DFT results

GW (G0W0 from PBEsol) gives KTaO3 (space group Pm-3m) a calculated band gap E$_g$ of 3.37 eV. As measured, it has a band gap of 3.5 eV (n-type).
SCAN predicts that AlB2-type TiB2 (space group P6/mmm) has a calculated band gap E$_g$ of 0.00 eV. Measurements on it find a band gap of 0 eV (a metal, no gap).
GW (G0W0 from PBE) predicts that gallium phosphide has a calculated band gap E$_g$ of 2.17 eV. Measurements on it find a band gap of 2.24 eV (p-type).
GGA-PBEsol gives AlNbRu$_2$ (space group #123) a calculated band gap E$_g$ of 0.00 eV.
rSCAN gives AlIn$_2$P$_2$As (space group #119) a calculated band gap E$_g$ of 1.38 eV.
GW (G0W0 from PBEsol) predicts that luzonite Ga$_3$AlAs$_4$ has a calculated band gap E$_g$ of 1.56 eV. Experimentally, Ga0.75Al0.25As (alloy, F-43m) has a band gap of 1.81 eV (film, 300 K, direct, reflectivity).
optB88-vdW predicts that LiScAl$_6$ (space group #225) has a calculated band gap E$_g$ of 0.00 eV.
HSE06@PBE predicts that cesium tellurium iodide (space group #225) has a calculated band gap E$_g$ of 1.76 eV. Measurements on it find an optical gap of 1.59 eV (UV-vis reflectance).
PBEsol0 gives zinc-blende AlP (space group F-43m) a calculated band gap E$_g$ of 2.94 eV. As measured, it has a band gap of 2.45 eV (300 K, indirect).
GGA-PBEsol predicts that fluorite-type CoSi2 (space group Fm-3m) (at 10 GPa) has a calculated band gap E$_g$ of 0.00 eV.
GW (G0W0 from PBEsol) gives Li3Sb (space group Fm-3m) a calculated band gap E$_g$ of 1.29 eV. Experimentally, Li3Sb (Fm-3m) has a band gap of 1.25 eV (β).
GGA-PBE predicts that diamond cubic tin (uniaxial [111] strain of +2%) has a calculated band gap E$_g$ of 0.00 eV. In experiments on unstrained Sn (α (gray tin), Fd-3m), the band gap is 0.0 eV (zero-gap).
HSE06@PBE predicts that rock-salt potassium bromide (space group #225) has a calculated band gap E$_g$ of 5.59 eV. Measurements on it find a band gap of 7.4 eV.
LDA gives half-Heusler LiAlSi (+2% (110) biaxial strain, out-of-plane dimension fixed) a calculated band gap E$_g$ of 0.00 eV.
optB88-vdW gives InAlP$_2$ (space group #115) a calculated band gap E$_g$ of 1.50 eV. In experiments on Al0.5In0.5P (alloy, F-43m), the smallest direct gap is 2.69 eV (film, 5 K).
PBE0 gives In$_2$AlSb$_3$ (space group #156) a calculated band gap E$_g$ of 1.41 eV.